Calculated properties

According to r2SCAN+rVV10, Ni₂SbTe (P6̄m2) has a shear modulus of 49 GPa and a Young's modulus of 129 GPa. According to DFT-r2SCAN, the (0001) surface of Ta4Nb3Co6 (R-3m) (remark: on the Nb side of (0001), next to Nb) has a barrier to splitting adsorbed H2O in r2SCAN of 0.33 eV, an energy of H2O's fragments side by side in r2SCAN of -2.75 eV and a transition-state energy for splitting H2O in r2SCAN of -0.584 eV. According to DFT-r2SCAN, Zr6FeBi2 (P-62m) has a bulk modulus of 104 GPa. According to DFT-r2SCAN, La4Mg3Rh2 (P2/m) has a density of 5.52 g/cm³, an energy above competing phases of 16 meV/atom, a cohesive energy of 3.97 eV/atom and a states at Fermi level of 0.63 per eV per atom. According to NEVPT2, Mg₂ZnSe₂S (Cmc2₁) has an energy of Co²⁺'s ⁴T1(F) band of 0.814 eV and an energy of Co²⁺'s ⁴T1(P) band of 2.34 eV. According to DFT-r2SCAN, the (11-1) surface of ZrSnO4 (P2/c) has a surface energy of 1.3 J/m2. According to r2SCAN+rVV10, CdGeI₄ (C2/m) has a density of 5.37 g/cm³, an energy above competing phases of 5 meV/atom and a cohesive energy of 2.37 eV/atom. According to DFT-HSE06, Sr2Ge2Se5 (P21/c) has a calculated band gap of 2.2 eV. According to r2SCAN+U, BiZn2FeTi2(PO4)6 (R3) (gap: own, wavelength: 589, thickness: 500) has a calculated height of the onset of absorption above the band gap of 0.07 eV, a calculated Kane energy of the transition across the least direct gap of 0.04 eV, a refractive index at 589 nm of 2.05 and a birefringence at 589 nm of 0.035. At the DFT-r2SCAN level, a dilute Ru solute in Ta3W (Immm) shows a heat of solution of Ru of -1.31 eV, a heat of solution of Ru at saturation of 0.01 eV and a change of volume by one atom of Ru of -3.1 Å³. At the r2SCAN+U+rVV10 level, rhombohedral CrCl₃ shows a shear modulus of 14 GPa and a Young's modulus of 36 GPa. At the DFT-r2SCAN level, a Ca₃MgTe₄(201) slab (Cmmm) (remark: about 0.5 eV more on a face of like energy) shows a semilocal electron affinity of 2.66 eV and a semilocal ionisation energy of 4.73 eV. According to DFT-HSE06, wurtzite-stannite Cu2ZnGeS4 (Pmn21) has a calculated least direct gap of 1.82 eV. Experimentally, Cu2ZnGeS4 (Pmn21) has a smallest direct gap of 2.38 eV (300 K, electrolyte electroreflectance). At the DFT-r2SCAN level, YCoSi₂ (Cmcm) shows a shear modulus of 66 GPa and a Young's modulus of 169 GPa. At the DFT-PBEsol level, Lu₇Ni₂Te₂ (Imm2) shows a density of 10.27 g/cm³, an energy above competing phases of -9 meV/atom and a states at Fermi level of 0.78 per eV per atom. According to DFT-r2SCAN, the (010) surface of HfTi3N (Pmn21) has an adsorption energy of whole H2O in r2SCAN of -1.17 eV. At the DFT-HSE06 level, Ba4IrO6 (R-3c) shows a calculated least direct gap of 1.56 eV. At the r2SCAN+rVV10 level, La₂Ni₂I (C2/m) (spin polarisation off) shows a density of 6.71 g/cm³, a cohesive energy of 4.72 eV/atom and a states at Fermi level of 0.576 per eV per atom. According to DFT-r2SCAN, LiZn₂GaSe₄ (I4̄2m) has a bulk modulus of 52 GPa. According to DFT-HSE06, Ba6Y2Ga4O15 (P2/c) has a volume of 16 Å³/atom. According to r2SCAN+U, CrW₇(P₂O₇)₈ (P1̄) (remark: the magnetic order is undecided) has a largest atomic moment of 2.41 μB, a magnetisation of 0.04 T and a lead of parallel spins over the best other order of 0.0 meV per magnetic atom. At the the study of a defect (r2SCAN, against HSE06's band edges) level, a Liᵢ center in Ag₃SbS₄ (Pmn2₁) shows a defect's formation energy in mid-gap, under the growth that favours it of 0.55 eV and an interstitial's formation energy in mid-gap, from its element of -1.83 eV. At the G0W0@r2SCAN level, chalcopyrite MgSiAs₂ shows a calculated band gap by G0W0 of 2.09 eV. Experimentally, it has an optical gap of 1.83 eV (at an unstated temperature). At the DFT-r2SCAN level, perovskite SmScO₃ shows a volume of 13 Å³/atom. In experiments on it, the volume is 12.70 Å³/atom (diffraction). According to DFT-HSE06, wurtzite CdS (P6₃mc) has a net magnetic moment of 0.0 μB/atom. At the DFT-r2SCAN level, Mg₃Zn₁₂SnS₁₆ (I4̄3m) (spin polarisation off) shows a density of 3.70 g/cm³ and a cohesive energy of 3.29 eV/atom. According to r2SCAN+rVV10, ordered Bi₂Te₂.₅S₀.₅ (R3̄m) has a mean surface energy of the equilibrium shape of 0.28 J/m², a share of the equilibrium shape on its main form of face of 53 %, a flatness of the equilibrium shape of 2.86, an elongation of the equilibrium shape of 1 and a formation energy of a 5 nm particle of -0.209 eV per atom. According to DFT-r2SCAN, a Tb₁₁Ni₄In₉(100) slab (Cmmm) (spin polarisation off) has a surface energy of 1.2 J/m2. According to G0W0 with the Bethe-Salpeter equation (from r2SCAN), AlNbO4 (Pbcn) (remark: estimated for the indirect exciton, with the direct one at 4.17 eV) has a calculated optical gap by G0W0 and the Bethe-Salpeter equation of 3.97 eV. At the r2SCAN+U level, an Y₃Fe₄GaO₁₂(001) slab (I4̄2d) (remark: may be polar) shows a surface energy of 1.4 J/m2. According to r2SCAN's bands with HSE06's correction to the gap (with spin-orbit coupling), ordered Cd₀.₈Zn₀.₂S (I4̄) (temperature: 300, carriers: electrons, doping: 19) has a calculated band gap with spin-orbit coupling of 2.25 eV. At the DFT-r2SCAN level, cubic GeTe (Fm-3m) shows a net magnetic moment of 0.0 μB/atom.